Simulation summary

Ni1 O6 Pr2 Ti1 (space group Fm$\bar{3}$m, #225) by PBEsol => lattice constant a 7.649 Å, mass density 7.190 g/cc, average nearest-neighbor distance 2.070 Å, minimum distance from Ni to its nearest neighbors 1.912 Å, first-shell Ni bond distance (max.) 1.912 Å
Al1 Ba1 Ge1 H1 (space group P3m1, #156) by PBEsol => lattice constant a 4.328 Å, lattice constant c 5.089 Å, mass density 4.785 g/cc, average nearest-neighbor distance 2.148 Å [observed: a = 4.345 Å (powder diffraction)]
Al1 In1 P2 (space group P$\bar{4}$m2, #115), uniaxial [001] strain of -3% by PBEsol => lattice constant a 4.051 Å, lattice constant c 5.495 Å, mass density 3.752 g/cc, average nearest-neighbor distance 2.414 Å, minimum distance from P to its nearest neighbors 2.379 Å, first-shell P bond distance (max.) 2.520 Å
Ge5STe4 (space group Cm), +2.4% biaxial strain in the (001) plane by r2SCAN => lattice constant a 7.928 Å, cell length b 4.220 Å, lattice constant c 16.50 Å, mass density 5.482 g/cc, average nearest-neighbor distance 2.687 Å, minimum distance from Te to its nearest neighbors 2.776 Å
Mo1 Se4 Ta1, free-standing 2D crystal, uniaxially strained in-plane by -3%, normal to a shortest lattice vector by PBE => lattice constant a 3.432 Å, cell length b 5.731 Å, average nearest-neighbor distance 2.557 Å, separation of the outermost nuclei along the surface normal 3.374 Å, minimum distance from Se to its nearest neighbors 2.545 Å, first-shell Se bond distance (max.) 2.586 Å
Eu1 Ge1 P2 (space group P3m1, #156) by PBEsol => lattice constant a 4.032 Å, lattice constant c 7.479 Å, mass density 4.519 g/cc, average nearest-neighbor distance 2.429 Å
Pt1 S1 Se1 (space group C2/m, #12), (001) plane strained biaxially by -1.6% by PBE+D3(BJ) => lattice constant a 11.21 Å, cell length b 3.616 Å, lattice constant c 6.391 Å, mass density 9.446 g/cc, average nearest-neighbor distance 2.430 Å, minimum distance from Se to its nearest neighbors 2.492 Å
Li1 Na1 Nb2 O6 (space group R3, #146), uniaxial [0001] strain of -3% by PBE => lattice constant a 5.432 Å, lattice constant c 13.58 Å, mass density 4.474 g/cc, average nearest-neighbor distance 1.966 Å, minimum distance from O to its nearest neighbors 1.889 Å, first-shell O bond distance (max.) 1.892 Å
orthorhombic BTO by r2SCAN => lattice constant a 3.963 Å, cell length b 5.716 Å, lattice constant c 5.748 Å, mass density 5.947 g/cc, average nearest-neighbor distance 2.064 Å, shortest interatomic distance involving Ti 1.852 Å [observed: a = 3.986, b = 5.674, c = 5.69 Å (diffraction, on the paper's own axes); BaTiO3 (P4mm): density 5.9 g/cm³ (single crystal, given as specific gravity)]
RuVO4 (space group Cmmm), at 5 GPa by PBE => lattice constant a 6.623 Å, cell length b 6.531 Å, lattice constant c 2.788 Å, mass density 5.948 g/cc, average nearest-neighbor distance 1.909 Å, mean distance between the vanadium site and the 6 closest atoms 1.899 Å
In3 N8 V3 (space group Pm, #6), (001) plane strained biaxially by +3.6% by PBE => lattice constant a 8.430 Å, cell length b 3.459 Å, lattice constant c 8.163 Å, mass density 4.711 g/cc, average nearest-neighbor distance 1.893 Å, minimum distance from N to its nearest neighbors 1.713 Å
C1 Ge2 Si2 Sn1 (space group Imm2, #44) by PBEsol => lattice constant a 3.614 Å, cell length b 3.837 Å, lattice constant c 16.45 Å, mass density 4.835 g/cc, average nearest-neighbor distance 2.226 Å, minimum distance from C to its nearest neighbors 2.030 Å